DFT results

| formula | symmetry | case | method | remark | result | experiment |
|---|---|---|---|---|---|---|
| rhombohedral La<sub>2</sub>CoAg intermetallic | R3m | - | PET-OMat-S (machine-learned potential) | - | formation energy -0.13 eV/atom | - |
| rhombohedral BeMg<sub>3</sub>S<sub>2</sub>Te<sub>2</sub> | R3m | - | MACE-MPA-0 (machine-learned potential) | - | lowest optical phonon at the zone centre (negative if imaginary) 29.76 cm⁻¹ | - |
| Cu2MnAlO4 | P-3m1 | - | MS-PBEl | - | density of states within about 0.2 eV of the Fermi level 0.259 states/eV per atom; spin polarisation near the Fermi level 100 %; largest spin moment on one atom 3.757 μB | - |
| Fe3Ge | Pm-3m | -2% uniaxial strain along [001] | PBEsol+SOC | - | density of states within about 0.2 eV of the Fermi level 0.776 states/eV per atom; largest spin moment on one atom 2.177 μB; largest orbital moment on one atom, in size 0.056 μB | unstrained Fe3Ge (Pm-3m): ordered moment 2.2 μB (for Fe, magnetization and Mossbauer spectroscopy) |
| orthorhombic potassium aluminum telluride KAlTe<sub>2</sub> | Cccm | - | SCAN+rVV10 | - | volume 34.9 Å³/atom | - |
| C10H8Br2Cl2N2Pd | P-1 | at 2 GPa | sX-LDA | - | calculated band gap 3.43 eV | - |
| Cr7Ga3 | C2/m | +4.5% uniaxial strain along [010] | r²SCAN | doubtful | density of states within about 0.2 eV of the Fermi level 0.218 states/eV per atom; spin polarisation near the Fermi level -22.13 %; largest spin moment on one atom 2.973 μB | - |
| NaLiBeGeSe4 | I-4 | - | r²SCAN | - | electron effective mass 0.69 m_e | - |